[r²SCAN] Ni2CaSiAs (I4mm): lattice constant a = 3.994 angstrom, cell parameter along the c axis = 9.765 angstrom
[r2SCAN+rVV10] PbRb4Br6 (R-3c), In-on-Pb substitution (In_{Pb}), site fraction 1/4: total spin magnetic moment of the cell = 1 μ_B, max. atomic spin moment m_s = 0.388 μ_B
[LAK] Pd2GeO6, sheet: computed maximum gap around the Fermi energy = 2.056 eV, computed electronic gap between occupied and empty levels = 2.056 eV
[rMS-RPBEl] Co3Fe2 (P-6m2), Ir-on-Co substitution (Ir_{Co}) (site 4 of 4), doped with 16.7% iridium: density of states N(E) averaged over approximately E_F ± 0.4 eV = 1.059 states/eV per atom, spin polarization near the Fermi level = -54.72 %, total spin magnetic moment of the cell = 19.39 μ_B, max. atomic spin moment m_s = 2.696 μ_B
[HSE06] Mo5V6Ti (Cmmm), (0 1 0) slab, d_slab = 12.9 Å (remark: doubtful: it includes the strain energy of another functional's geometry): surface formation energy = 2.91 J/m2
[SCAN] CdMg4Te5 (R3m), (11-20) slab, d_slab = 6.8 Å: conduction band minimum below the vacuum level = 3.24 eV
[SOGGA] HfAg4 (I4/mmm): volume = 17.3 Å^3/atom
[r²SCAN] Zr5SnGe2 (Fmmm): lattice constant a = 10.20 angstrom, b lattice parameter = 10.20 angstrom, cell parameter along the c axis = 12.77 angstrom
[PET-OMat-S (machine-learned potential)] CuAg4 (P4/nmm), (1 0 1) slab, d_slab = 11.3 Å: surface formation energy = 0.92 J/m2
[BEEF-vdW] FeB4 (P6_3/mmc), (10-10) slab, d_slab = 9.9 Å: computed band gap = 0.00 eV; vs observed: bulk FeB4 (Pnnm): band gap = 0 eV (a metal, no gap)
[r²SCAN] Ga3LaMg4 (P4/mmm), neutral Ga-site vacancy (V_{Ga}) (8-fold site), simulation box of 32 atoms: mean outward NN displacement Δr around the defect = 0.016 angstrom, maximum change in position of a host atom = 0.068 angstrom
[HSE06] ZnNiY2 (P4/mmm), (1 1 0) slab, d_slab = 4.8 Å: work function = 3.23 eV
[HSE06] NbFePb2O6 (I4/mmm) (remark: not the ground state): max. atomic spin moment m_s = 4.185 μ_B; vs observed: PbFe0.5Nb0.5O3 (alloy, rhombohedral perovskite, R3): ordered moment = 2.55 μB (polycrystal, for Fe, 4.2 K, neutron diffraction)
[PET-MAD-S 1.6 (machine-learned potential)] GaAl2B2P4N (Imm2): E_f = -0.38 eV per atom
[HSE06] IrNiO4 (P2/c), (001) surface, 7.5 Å film: ionization potential (IP) = 6.66 eV
[sX-LDA] α-CaF2, O-on-F substitution (O_{F}), doped with 6.25% oxygen (remark: doubtful): computed maximum gap around the Fermi energy = 4.062 eV; vs observed: undoped CaF2 (Fm-3m): band gap = 12.0 eV
[LDA] NbW2TiO8 (Cmm2), (0 1 0) slab, d_slab = 3.4 Å: density of states N(E) averaged over approximately E_F ± 0.2 eV = 0.624 states/eV per atom
[r2SCAN+D3(BJ)] wurtzite MgTe (P63mc), Y substituting for Mg, 1 in 24: substitution energy E_sub = 0.82 eV
[optB88-vdW] AlB2-type CrB2: density of states N(E) averaged over approximately E_F ± 0.4 eV = 0.708 states/eV per atom, spin polarization near the Fermi level = 42.39 %, max. atomic spin moment m_s = 1.255 μ_B; vs observed: ordered moment = 0.5 μB (hexagonal C32 (AlB2-type), single crystal, for Cr, neutron scattering)
[PBEsol0] SrCaSnO4 (Cmcm): computed band gap = 5.15 eV
[MS1] Mo4S5Se3 (P3m1): computed electronic gap between occupied and empty levels = 0.041 eV
[PBEsol] NiFe3 (Immm), (1 0 0) slab, d_slab = 8.6 Å: surface formation energy = 2.70 J/m2
[PBEsol] GaSr4Si3 (Pmm2), Al-on-Si substitution (Al_{Si}) (site 1 of 3), site fraction 1/12: substitution energy E_sub = 0.57 eV
[PBEsol] Pt4Pd3 (Immm), (010) surface, 7.8 Å film: density of states N(E) averaged over approximately E_F ± 0.2 eV = 1.799 states/eV per atom
[BEEF-vdW] Ga3In2PSb4 (Cm), Sn-on-Sb substitution (Sn_{Sb}) (next to 1 Ga and 3 In), site fraction 1/12: computed electronic gap between occupied and empty levels = 0.000 eV
[MACE-MPA-0 (machine-learned potential)] In4GaAs5 (I-4): volume = 28.5 Å^3/atom
[HISS+SOC] BiCaO2I (I4mm), (1 0 0) slab, d_slab = 6.0 Å: ionization potential (IP) = 4.76 eV
[r²SCAN] Sr6Sb3O2 (I4/mmm): E_f = -1.85 eV per atom
[r²SCAN] Sc5NiAg4 (P4/mmm), (110) surface, 4.6 Å film: density of states N(E) averaged over approximately E_F ± 0.2 eV = 1.000 states/eV per atom
[HSE06] GaIrCaBa (R3m), (11-20) slab, d_slab = 4.3 Å: computed band gap = 0.00 eV
[LDA] clinopyroxene ZnCaGe2O6 (C2/c), (0 0 1) slab, d_slab = 7.9 Å: ionization potential (IP) = 6.78 eV
[r2SCAN+rVV10] Zn2Sc2O5 (R3m): computed maximum gap around the Fermi energy = 3.002 eV, computed electronic gap between occupied and empty levels = 3.002 eV